First-principles data

At the PBE0@PBE level, a neutral sulfur vacancy (site 4 of 6) in CdZn2S3 (P3m1) (36-site supercell) shows a calculated widest gap near the Fermi level of 2.980 eV and a calculated gap between filled and empty levels of 2.980 eV.
According to RPBE, ordered Ga1.5Al0.5O3 (Cm) has a calculated widest gap near the Fermi level of 2.549 eV and a calculated gap between filled and empty levels of 2.549 eV. Experimentally, Ga1.5Al0.5O3 (alloy, monoclinic beta, C2/m) has a band gap of 5.15 eV (film, XPS energy loss onset).
According to HSE, bismuth replacing selenium in WSSe (P-6m2) (1 out of 8) has a calculated widest gap near the Fermi level of 0.605 eV and a calculated gap between filled and empty levels of 0.000 eV. In the lab, WSSe (P3m1) shows an optical gap of 1.84 eV (film, 1 layer, photoluminescence band centre).
At the HSE06@PBE level, a neutral boron self-interstitial in AlBN2 (Cm) (32-site supercell) shows a calculated widest gap near the Fermi level of 1.980 eV, a calculated gap between filled and empty levels of 0.937 eV, a net spin moment of the cell of 0.999 μB and a largest spin moment on one atom of 0.088 μB.
At the GGA-PBEsol level, neutral hydrogen at an interstitial site in InGa3B2P6 (P3m1) (36-site supercell) shows a calculated widest gap near the Fermi level of 0.253 eV and a calculated gap between filled and empty levels of 0.000 eV.
According to rev-vdW-DF2, a neutral tin vacancy in ordered Sn0.5Ge0.5Se (Pmc21) (32-site supercell) has a calculated widest gap near the Fermi level of 0.541 eV and a calculated gap between filled and empty levels of 0.000 eV.
According to GGA-PBE, a neutral Zn vacancy (site 2 of 5) in CdZn5O6 (P3m1) (36-atom cell) (remark: doubtful: the moment doesn't fit the electron count, so bands are partly filled on this k-mesh) has a calculated widest gap near the Fermi level of 0.383 eV and a calculated gap between filled and empty levels of 0.000 eV.
At the PBE0 level, a neutral Cs vacancy in Cs2PtI6 (Fm-3m) (36-atom cell) shows a calculated widest gap near the Fermi level of 0.997 eV, a calculated gap between filled and empty levels of 0.426 eV, a net spin moment of the cell of 1 μB and a largest spin moment on one atom of 0.035 μB. Experimentally, undoped Cs2PtI6 (Fm-3m) has an optical gap of 1.3 eV (powder, UV-vis-NIR with integrating sphere).
According to GGA-PBE, full-Heusler NbFe2Al (Fm-3m) has a calculated widest gap near the Fermi level of 0.291 eV and a calculated gap between filled and empty levels of 0.291 eV.
At the r²SCAN level, a two-dimensional structure of WSTe shows a calculated widest gap near the Fermi level of 1.264 eV and a calculated gap between filled and empty levels of 1.264 eV.
At the DFT-LDA level, WMoTe4 (P-3m1) shows a calculated widest gap near the Fermi level of 0.674 eV and a calculated gap between filled and empty levels of 0.674 eV.
At the HSE level, a neutral O vacancy (next to 2 Hf and 2 Ti) in HfTiO4 (Pc) (24-atom cell) shows a calculated widest gap near the Fermi level of 2.833 eV and a calculated gap between filled and empty levels of 1.575 eV. Experiment gives HfTiO4 (orthorhombic, Pbcn) an optical gap of 3.42 eV (film, annealed, indirect allowed transition, XPS Hf:Ti 0.38:0.62, optical absorption).
At the PW91 level, a neutral O vacancy in Li2O (Fm-3m) (48-atom cell) shows a calculated widest gap near the Fermi level of 2.710 eV and a calculated gap between filled and empty levels of 2.400 eV. Experimentally, undoped Li2O (Fm-3m) has a band gap of 8.0 eV (single crystal).
At the GFN1-xTB (tight binding) level, Ge3Si (P-6m2) shows a calculated widest gap near the Fermi level of 0.284 eV and a calculated gap between filled and empty levels of 0.284 eV.
At the PBE+D3 level, TeSe5 (C2) shows a calculated widest gap near the Fermi level of 0.353 eV and a calculated gap between filled and empty levels of 0.353 eV.
At the GGA-PBE level, ordered Si2.5Ge0.5C2 (I-4) shows a calculated widest gap near the Fermi level of 0.904 eV and a calculated gap between filled and empty levels of 0.904 eV.
According to B3LYP, In substituting for Al in AlTlS2 (P63/mmc) (1 in 8) has a calculated widest gap near the Fermi level of 1.206 eV and a calculated gap between filled and empty levels of 1.206 eV.
At the optB86b-vdW level, Sc2Ga2SiO8 (C2/m) shows a calculated widest gap near the Fermi level of 3.441 eV and a calculated gap between filled and empty levels of 3.441 eV.
According to HSE, a two-dimensional structure of NaOH has a calculated widest gap near the Fermi level of 4.986 eV and a calculated gap between filled and empty levels of 4.986 eV.
According to GGA-PBE, neutral lithium at an interstitial site in BaZnPF (P4/nmm) (32-site supercell) has a calculated widest gap near the Fermi level of 0.337 eV and a calculated gap between filled and empty levels of 0.000 eV.
According to GGA-PBE, Ge3N4 (I-43d) has a calculated widest gap near the Fermi level of 1.599 eV and a calculated gap between filled and empty levels of 1.599 eV.
At the GGA-PBE level, strontium replacing potassium (site 4 of 4) in K6Cl5Br (P2/m) (1 out of 12) shows a calculated widest gap near the Fermi level of 4.388 eV and a calculated gap between filled and empty levels of 0.000 eV.
At the HSE06@PBE level, a neutral O vacancy (4-fold site) in YNbO4 (P2/c) (24-atom cell) shows a calculated widest gap near the Fermi level of 3.123 eV and a calculated gap between filled and empty levels of 1.903 eV. Experimentally, undoped YNbO4 (C2/c) has a band gap of 4.1 eV (powder, absorption edge and luminescence excitation).
According to GGA-PBEsol, a neutral oxygen self-interstitial in Ti3Se2O4 (C2) (27-site supercell) has a calculated widest gap near the Fermi level of 1.043 eV and a calculated gap between filled and empty levels of 1.043 eV.
At the PBE+D3(BJ) level, selenium replacing sulfur (site 2 of 6) in HfZrSnS6 (P3m1) (1 out of 24) shows a calculated widest gap near the Fermi level of 0.789 eV and a calculated gap between filled and empty levels of 0.789 eV.
At the GGA-PBEsol level, a neutral antimony self-interstitial in KCdSb (P4/nmm) (48-site supercell) shows a calculated widest gap near the Fermi level of 0.234 eV and a calculated gap between filled and empty levels of 0.000 eV.
According to DFT-LDA, chlorine replacing oxygen (next to 4 Y) in LaYO3 (P-3m1) (1 out of 18) has a calculated widest gap near the Fermi level of 3.461 eV and a calculated gap between filled and empty levels of 0.000 eV.
At the HSE06@PBE level, a neutral In-on-Ga antisite (site 2 of 3) in InGa3Al2N6 (P3m1) (36-atom cell) shows a calculated widest gap near the Fermi level of 2.026 eV and a calculated gap between filled and empty levels of 2.026 eV.
At the PBE0 level, Sn substituting for As in CaAs2O6 (P-31m) (1 in 6) shows a calculated widest gap near the Fermi level of 4.964 eV, a calculated gap between filled and empty levels of 0.000 eV, a net spin moment of the cell of 1 μB and a largest spin moment on one atom of 0.083 μB.
According to HSE, spinel MgRh2O4 has a calculated widest gap near the Fermi level of 3.072 eV and a calculated gap between filled and empty levels of 3.072 eV.
At the GGA-PBE level, sulfur replacing arsenic (next to 2 Ge and 1 Si) in a sheet of Ge3Si3P4As2 (1 out of 6) shows a calculated widest gap near the Fermi level of 1.431 eV and a calculated gap between filled and empty levels of 0.000 eV.
According to B3LYP, Ta substituting for Zr in ZrO2 (P42/nmc) (25% Ta) has a calculated widest gap near the Fermi level of 4.004 eV, a calculated gap between filled and empty levels of 1.129 eV, a net spin moment of the cell of 0.996 μB and a largest spin moment on one atom of 0.715 μB. Experimentally, undoped ZrO2 (tetragonal, P42/nmc) has a band gap of 5.8 eV.